DFT results

an optimally tuned hybrid with spin-orbit coupling gives CdAl2Se4 (Fd-3m) a calculated energy gap of 2.80 eV. Measurements on CdAl2Se4 (I-4) find a band gap of 3.07 eV (single crystal, 85 K, transmittance and reflectance).
r2SCAN+rVV10 gives Zr₆PdAl (Pm-3, #200) a calculated energy gap of 0.00 eV.
evGW0 predicts that cubic BaSnO₃ (Pm-3m, #221) has a calculated energy gap of 3.18 eV. As measured, it has a band gap of 3.1 eV (perovskite).
HSE gives CsICl₂ (R-3m, #166) a calculated energy gap of 3.20 eV.
r²SCAN predicts that SrAgAu₄ (F-43m, #216) has a calculated energy gap of 0.00 eV.
HSE predicts that HgPO3Br (P21) has a calculated energy gap of 3.54 eV.
HSE gives Bi4SnSe7 (P-3m1) a calculated energy gap of 0.74 eV.
r²SCAN predicts that B2 AgCl has a calculated energy gap of 1.23 eV. In experiments on AgCl (Fm-3m), the band gap is 3.28 eV.
DD-r2SCANH with spin-orbit coupling gives Tl₂Ba₂Si₂O₇ (R-3m, #166) a calculated energy gap of 4.26 eV.
optB86b-vdW gives TlInBr₂ (Pmma, #51) a calculated energy gap of 1.38 eV.
DD-r2SCANH with spin-orbit coupling gives CsIF (I4/mmm, #139) a calculated energy gap of 4.12 eV.
r²SCAN gives Mg₂PbP₂ (P6₃/mmc, #194) a calculated energy gap of 0.58 eV.
r2SCAN+rVV10 predicts that Na₂Bi₅ (P4/mbm, #127) has a calculated energy gap of 0.00 eV.
HSE predicts that Cs₂TlSb₃O₆ (C2, #5) has a calculated energy gap of 3.06 eV.
HSE gives HfZrN₂I₂ (Pmm2, #25) a calculated energy gap of 2.38 eV.
DD-RSH-CAM with spin-orbit coupling gives CsTl₇(TeO₃)₄ (P1, #1) a calculated energy gap of 3.79 eV.
r²SCAN predicts that PbCdP₂Se₆ (P-1, #2) has a calculated energy gap of 2.05 eV.
HSE predicts that ScPO₄ (Cmcm, #63) has a calculated energy gap of 5.44 eV. Measurements on ScPO4 (I41/amd) find a band gap of 7.2 eV.
HSE predicts that KAlPo₂ (I4/mcm, #140) has a calculated energy gap of 1.89 eV.
r2SCAN+rVV10 predicts that KLi₂LaCl₆ (P312, #149) has a calculated energy gap of 5.02 eV.
HSE predicts that Bi4O7 (Pnma) has a calculated energy gap of 1.62 eV. In experiments on Bi4O7 (P-1), the band gap is 1.89 eV (optical gap quoted from earlier work).
r²SCAN predicts that La₃InC (Pm-3m, #221) has a calculated energy gap of 0.00 eV.
r2SCAN+rVV10 predicts that KInIBr₃ (Cc, #9) has a calculated energy gap of 3.15 eV.
HSE gives Pt₂HfO₆ (P-31m, #162) a calculated energy gap of 3.29 eV.
HSE predicts that AgMoO₂(AsO₄) (Pna2₁, #33) has a calculated energy gap of 3.33 eV.
HSE06+D3 predicts that BiBr₃ (P2₁/c, #14) has a calculated energy gap of 3.36 eV.
HSE gives Na2B2O3(OH)2 (P2/c) a calculated energy gap of 6.38 eV.
r²SCAN predicts that SrMgGa (P4/nmm, #129) has a calculated energy gap of 0.00 eV.
HSE gives HgV₂O₆ (C2/m, #12) a calculated energy gap of 3.16 eV.
r2SCAN+rVV10 gives RbNa₂CuO₂ (I4/mmm, #139) a calculated energy gap of 2.15 eV.
r²SCAN gives LiNbSiAs (P4/nmm) a calculated energy gap of 0.00 eV.
r²SCAN predicts that V₆OsPd (Pm-3, #200) has a calculated energy gap of 0.00 eV.